Calculated properties

crystal	space group	case	observed	theory	n at 589 nm including e–h interaction
Sn3HfO8	P-4m2	under uniaxial strain of -1% in the [001] direction	-	HSE06+BSE	1.968
TaLaBa2O6	C2/m	pressure: 10 GPa	-	HSE06+BSE	2.191
HfAl2ZnO6	R3	-	-	G0W0+BSE	1.966
magnesia	-	uniaxial ε_[111] = +2.25%, ε_⊥ = 0	unstrained MgO (periclase, Fm-3m): refractive index = 1.735 (at 589 nm)	HSE06+BSE	1.858
HfO2	Pca21	-2% uniaxial strain along [010]	unstrained HfO2 (phase not stated): refractive index = 2.08 (at 480 nm)	HSE06+BSE	2.252
Al3BN4	P-43m	at 3 GPa	-	HSE06+BSE	2.216
RaBa3F8	Pm-3m	-	-	HSE06+BSE	1.603
TiZrMg2O6	C2/m	-	-	HSE06+BSE	2.274
aluminium arsenide	-	biaxial ε_∥ = -1%, (111) plane	unstrained AlAs (sphalerite, F-43m): refractive index = 3.2 (at 540 nm)	HSE06+BSE	3.325
Al3GaN4	P-4m2	biaxial ε_∥ = +1%, (100) plane	-	G0W0+BSE	2.251
aluminium nitride	Fm-3m	biaxial ε_∥ = -1.2%, (001) plane	unstrained AlN (wurtzite, P63mc): refractive index = 2.15 (300 K, infrared)	HSE06+BSE	2.357
yttrium indate	R3c	-	-	HSE06+BSE	2.098
magnesium orthogermanate	Imma	-	Mg2GeO4 (Fd-3m): refractive index = 1.769 (powder, at 589 nm, grain immersion in white light)	HSE06+BSE	1.837
CrVO4-type gallium orthophosphate	Cmcm	-	GaPO4 (quartz type, P3121): refractive index = 1.603 (at 589 nm)	HSE06+BSE	1.778
Al2InScN4	P2/m	biaxially strained by +2% in the (001) plane, cell otherwise fixed	-	HSE06+BSE	2.715
sphalerite (zinc(II) sulfide)	-	biaxial ε_∥ = -2%, (111) plane	unstrained ZnS (cubic, F-43m): refractive index = 2.36 (polycrystal, at 600 nm, CVD, hot isostatically pressed, multispectral grade)	HSE06+BSE	2.592
6H-carborundum	-	biaxial ε_∥ = +1.6%, (0001) plane	unstrained SiC (6H, P63mc): refractive index = 2.6 (visible range)	G0W0+BSE	2.631
cubic caesium cadmium chloride	-	-	CsCdCl3 (P63/mmc): refractive index = 1.75 (at 589 nm, along c, grain immersion in white light)	G0W0+BSE	1.849
zinc-blende BeSe	F-43m	+1.6% biaxial strain in the (110) plane	-	HSE06+BSE	2.637
MgZnO2	Cmmm	at 4.5 GPa	-	HSE06+BSE	1.898
BiPbO2F	P21/m	under uniaxial strain of +0.75% in the [001] direction	-	HSE06+BSE	2.420
TiZr2Zn3N6	P31m	-	-	HSE06+BSE	3.130
Ca5SrO6	C2/m	-	-	G0W0+BSE	1.936
boron monoarsenide	R-3m	-	BAs (zincblende, F-43m): refractive index = 3.29 (298 K)	HSE06+BSE	3.578
ZnMgSSe	P-4m2	biaxial ε_∥ = +1%, (001) plane	-	HSE06+BSE	2.500
MgZn5O6	P-3m1	-	-	HSE06+BSE	2.099
magnesium aluminum oxide spinel	-	under uniaxial strain of -3% in the [111] direction	unstrained MgAl2O4 (spinel, Fd-3m): refractive index = 1.72 (visible light)	HSE06+BSE	1.771
rock salt magnesium sulphide	-	-	refractive index = 2.271 (at 589 nm, 298 K)	HSE06+BSE	2.579
Sn4Sr3BaO12	P4/mmm	-	-	G0W0+BSE	2.000
θ-aluminium oxide	-	uniaxial ε_[100] = +2.4%, ε_⊥ = 0	unstrained Al2O3 (phase not stated): refractive index = 1.76 (at 500 nm, bulk)	HSE06+BSE	1.795
FrGaO2	I-42d	-3.6% biaxial strain in the (001) plane	-	HSE06+BSE	2.007
Mg2NF	I41/amd	pressure: 5 GPa	-	HSE06+BSE	1.974